DFT results

CaTi$_{2}$SnO$_{6}$ (P2$_{1}$/m) (no spin) was studied in r2SCAN, where its volume per atom equals 11.6 Å^3/atom.

CuNi$_{3}$O$_{6}$ (P$\bar{1}$) was studied in r2SCAN, where its volume per atom equals 10.2 Å^3/atom.

Within r2SCAN, stannite Cu$_{2}$ZnSiTe$_{4}$ is found to have a volume per atom of 26.6 Å^3/atom.

CuInSnS$_{4}$ (Imma) was studied in r2SCAN+rVV10, where its volume per atom equals 20.5 Å^3/atom.

Hg$_{2}$GeSe$_{4}$ (I$\bar{4}$) was studied in r2SCAN+rVV10, where its volume per atom equals 26.4 Å^3/atom. When it is measured, the volume is 25.93 Å³/atom (diffraction).

Within r2SCAN+U, MnP4O11 (P-1) is found to have a volume per atom of 13.1 Å^3/atom. Measurements on it find a volume of 12.91 Å³/atom (diffraction).

Within r2SCAN, Y$_{4}$PdGa$_{3}$ (Pmm2) is found to have a volume per atom of 23.6 Å^3/atom.

Within r2SCAN, Y$_{2}$WO$_{6}$ (P4$_{2}$/mnm) is found to have a volume per atom of 13.5 Å^3/atom. In the lab, Y2WO6 (P212121) shows a volume of 12.98 Å³/atom (diffraction).

Within r2SCAN, Ca$_{2}$NH (R$\bar{3}$m) is found to have a volume per atom of 16.0 Å^3/atom. Experiment gives Ca2NH (Fd-3m) a volume of 16.28 Å³/atom (293 K, diffraction).

Within r2SCAN, Ti$_{2}$SnO$_{6}$ (P$\bar{3}$1m) is found to have a volume per atom of 10.8 Å^3/atom.

Within r2SCAN, double perovskite Ca$_{2}$ScTaO$_{6}$ is found to have a volume per atom of 12.2 Å^3/atom.

AgCd$_{2}$AlTe$_{4}$ (I$\bar{4}$2m) was studied in r2SCAN+rVV10, where its volume per atom equals 32.4 Å^3/atom.

Within r2SCAN, ReO3-type CaZrF$_{6}$ is found to have a volume per atom of 19.4 Å^3/atom.

LiMgN (Pnma) was studied in r2SCAN, where its volume per atom equals 10.3 Å^3/atom.

Within r2SCAN, Hf$_{5}$Sn$_{3}$ (P6$_{3}$/mcm) is found to have a volume per atom of 21.8 Å^3/atom. In experiments on Hf5Sn3 (P63/mcm), the volume is 21.79 Å³/atom (diffraction).

BiTi$_{8}$O$_{7}$ (Cmmm) was studied in r2SCAN, where its volume per atom equals 12.4 Å^3/atom.

Within r2SCAN, SrPdSb (P$\bar{6}$m2) is found to have a volume per atom of 27.3 Å^3/atom.

Cu$_{2}$TeS (P$\bar{4}$m2) was studied in r2SCAN, where its volume per atom equals 20.6 Å^3/atom.

Within r2SCAN+rVV10, Gd$_{3}$Te$_{4}$ (I4/mmm) is found to have a volume per atom of 33.4 Å^3/atom.

BaCu$_{6}$As$_{2}$ (P4/mmm) was studied in r2SCAN+rVV10, where its volume per atom equals 16.6 Å^3/atom.

Within r2SCAN+U, Ba$_{2}$CoO$_{4}$ (P2$_{1}$/c) is found to have a volume per atom of 17.0 Å^3/atom. Measurements on it find a volume of 16.64 Å³/atom (293 K, diffraction).

Within r2SCAN, FeB-type HfSi is found to have a volume per atom of 16.9 Å^3/atom. Experimentally, it has a volume of 16.97 Å³/atom (diffraction).

fcc ScH$_{2}$ was studied in r2SCAN, where its volume per atom equals 9.0 Å^3/atom. As measured, it has a volume of 9.12 Å³/atom (diffraction).

Within r2SCAN, PdAsS (P2$_{1}$3) is found to have a volume per atom of 17.9 Å^3/atom. Experimentally, PdAsS (P213) has a volume of 17.56 Å³/atom (diffraction).

Fe$_{19}$Si$_{12}$O$_{48}$ (P$\bar{1}$) was studied in r2SCAN+U+rVV10, where its volume per atom equals 10.9 Å^3/atom.

Bi$_{2}$MnTe$_{4}$ (R$\bar{3}$m) was studied in r2SCAN+rVV10, where its volume per atom equals 31.9 Å^3/atom. As measured, it has a volume of 31.69 Å³/atom (diffraction).

NbV3O8 (P2/m) was studied in r2SCAN+U, where its volume per atom equals 10.5 Å^3/atom.

Within r2SCAN, Hf$_{2}$NiSi$_{2}$ (C2/m) is found to have a volume per atom of 15.5 Å^3/atom.

Within r2SCAN, Ta4Fe4Si7 (I4/mmm) is found to have a volume per atom of 13.1 Å^3/atom.

Within r2SCAN, hexagonal MnNiGa (P6$_{3}$/mmc) is found to have a volume per atom of 12.9 Å^3/atom.

Within r2SCAN, Ta2VO6 (P42/mnm) is found to have a volume per atom of 11.5 Å^3/atom. Measurements on it find a volume of 11.05 Å³/atom (diffraction).

Within r2SCAN, KYO$_{2}$ (R$\bar{3}$m) is found to have a volume per atom of 16.0 Å^3/atom.